- hexagonal CdTe, -1% uniaxial deformation along [0001]: LDA volume 32.8 Å³/atom [experiment: unstrained CdTe (F-43m): volume 34.01 Å³/atom (diffraction)]
- LaZr2Ir2 (I4/mmm), at 1 GPa: HSE06 volume 22.5 Å³/atom
- Li2PbGeTe4 (I-42m): r²SCAN frequency of the lowest Γ-point optical mode (negative values denote imaginary frequencies) -47.56 1/cm
- Ba2Mg3Si (R-3m): HSE06 near-Fermi-level density of states (DOS, window half-width ≈ 0.2 eV) 0.566 states/eV per atom, G_VRH 20.51 GPa, Hill-averaged Young's modulus 50.16 GPa, elastic stiffness constant C11 59.63 GPa, elastic stiffness constant C12 21.38 GPa, elastic stiffness constant C13 14.45 GPa
- Mg3HgS4 (Cmmm): PBEsol+D3(BJ) G_VRH 44.85 GPa, Hill-averaged Young's modulus 114.7 GPa, ν (Hill average) 0.278, isotropic aggregate VP 5.598 km s⁻¹, aggregate shear-wave velocity VS 3.103 km s⁻¹
- FeAlH6 (R-3): HSE03 maximum atom-resolved spin moment 0.942 μB
- SnSi4C5 (Imm2): AK13 calculated direct band gap 1.697 eV
- Pb6S5Te (C2/m): r²SCAN-L (remark: doubtful) electron band mass 0.18 m₀
- As2Se3 (C2/m): rev-vdW-DF2 volume 23.8 Å³/atom [experiment: volume 23.13 Å³/atom (diffraction)]
- SrLaFe (Cmcm): r²SCAN (remark: doubtful) volume 35.5 Å³/atom
- NiV2O6 (C2/m): rMS-RPBEl maximum atom-resolved spin moment 1.574 μB
- InGa3PSb3 (P3m1), uniaxial strain ∥ [0001]: +2%, transverse dimensions constant: PBEsol frequency of the lowest Γ-point optical mode (negative values denote imaginary frequencies) 30.07 1/cm
- MgY2Li (P4mm): r²SCAN density 3.182 g/cm³, avg. NN distance rNN 3.181 angstrom, lattice parameter a 3.778 angstrom, unit cell dimension c 7.644 angstrom, mean distance between the lithium site and the 13 closest atoms 3.384 angstrom
- Cs3RbN6I2 (P4): PET-OMat-S (machine-learned potential) volume 30.7 Å³/atom
- Hg3Zn4S7 (I-4m2): PBEsol ΘD (elastic) 243.2 K
- ZrNiZnAl (P-3m1): PET-OMat-S (machine-learned potential) volume 15.9 Å³/atom
- In2Au2Pd (P-3m1): HSE06 (remark: doubtful: it includes the strain energy of another functional's geometry) ΔHf -0.30 eV per atom
- BaCa2O3 (Immm): rigid-ion Morse (force field) volume 17.0 Å³/atom
- MoMnFeAl (P4mm): HSE06 volume 12.3 Å³/atom
- Nb5WSn2 (P-4m2): r²SCAN near-Fermi-level density of states (DOS, window half-width ≈ 0.2 eV) 0.980 states/eV per atom
- Pb4Zn2S3Se3 (C2/m): HSE06 density 6.709 g/cm³, avg. NN distance rNN 2.601 angstrom, lattice parameter a 17.86 angstrom, lattice constant b 4.168 angstrom, unit cell dimension c 9.219 angstrom, conventional unit cell angle β 111.2 deg
- TiNbAl2 (P4/mmm): r²SCAN near-Fermi-level density of states (DOS, window half-width ≈ 0.2 eV) 0.554 states/eV per atom, average Fermi velocity 5.107 10⁵ m/s, G_VRH 68.96 GPa, Hill-averaged Young's modulus 177.5 GPa, elastic stiffness constant C11 176.8 GPa, elastic stiffness constant C12 136.0 GPa
- B2 RhIn, (110)-plane biaxial strain: +1.6%, cell clamped out of plane: r²SCAN (remark: without LO-TO splitting) highest optical phonon frequency at Γ 168 1/cm
- Sc2PtPd (P4/mmm): optB88-vdW near-Fermi-level density of states (DOS, window half-width ≈ 0.2 eV) 0.631 states/eV per atom, average Fermi velocity 6.050 10⁵ m/s